Computed values

We ran MACE-MPA-0 (machine-learned potential) on NbMo$_7$ in C2/m, no. 12 and found that its Hill-averaged shear modulus G$_H$ is 108.6 GPa, its VRH-averaged elastic modulus E is 291.0 GPa, its polycrystalline Poisson's ratio ν (Hill average) is 0.340, its aggregate compressional wave velocity V$_P$ is 6.720 km s⁻¹, its aggregate shear-wave velocity V$_S$ is 3.309 km s⁻¹ and its Debye temperature (elastic) is 438.9 K.
Experiment gives SrCO3 (Pnma) a volume of 12.84 Å³/atom (diffraction). We ran PET-OMat-S (machine-learned potential) on strontianite (SrCO3) in Pnma and found that its cell volume per atom is 13.5 Å3/atom.
We ran r²SCAN on GaAlO$_3$ in R3c, no. 161 and found that its electron band mass is 0.34 m_e.
When NdAlGe in I4$_1$md, no. 109 (biaxially strained by -1.2% in the (001) plane) is calculated with LDA, the cell volume per atom is 20.8 Å3/atom.
Experimentally, Mg0.25Zn0.75O (alloy, wurtzite, P63mc) has a band gap of 3.8 eV (film, 300 K, optical absorption). We ran HSE06@PBE on MgZn$_3$O$_4$ in Pmm2, no. 25 and found that its calculated minimum direct energy gap is 3.016 eV.
We ran r²SCAN on HfZrN$_2$ in P$\bar{6}$m2, no. 187 ((10$\bar{1}$0) plane strained biaxially by +2.25%, remaining dimensions unchanged) (remark: doubtful) and found that its mean Fermi speed is 4.655 10⁵ m/s.
We ran PW91 on GaAlPSb in Pmm2 (remark: doubtful: it includes the strain energy of another functional's geometry) and found that its ΔE$_f$ is -0.30 eV per atom.
We ran GW (G₀W₀@PBE) on Mg$_3$CTe in Pm$\bar{3}$m, no. 221 (biaxially strained by +2.4% in the (001) plane) and found that its calculated minimum direct energy gap is 1.021 eV.
When MoSi in P213 (+2.4% biaxial strain in the (110) plane) is calculated with PBE, the cell volume per atom is 15.0 Å3/atom.
We ran optB88-vdW on HgZnSn2O6 in R3 (+2.4% biaxial strain in the (0001) plane, other dimensions held) (remark: doubtful: the gap is so narrow that the bands may be inverted) and found that its hole effective mass m$_h$* harmonically averaged over directions is 3.176 m_e.
We ran PBEsol on Ge$_2$BiSbTe$_5$ in Cm, no. 8 and found that its ΔE$_f$ is -0.08 eV per atom.
When InCuO in Aem2, no. 39 is calculated with revPBE, the density of states N(E) averaged over approximately E$_F$ ± 0.4 eV is 0.192 states/eV per atom.
When Fe$_2$Se$_3$O$_9$ in P6$_3$/m, no. 176 (uniaxially strained by +3% along [0001], zero transverse strain) is calculated with CHGNet 0.3.0 (machine-learned potential) (remark: not the ground state), the E(ε) − E(0) is 3.060 meV/atom and the longitudinal stress in uniaxial tension (+) or compression (−) is 2.010 GPa.
We ran PBEsol on BSb in F-43m and found that its B$_0$ is 99 GPa.
We ran PBEsol on NaLiSb$_2$Se$_4$ in Cm, no. 8 and found that its first-shell ⟨d⟩ at the Sb site is 2.716 Å.
When K$_2$AuCl$_3$ in P$\bar{3}$m1, no. 164 is calculated with PBEsol (remark: doubtful), the hole effective mass m$_h$* harmonically averaged over directions is 1.477 m_e.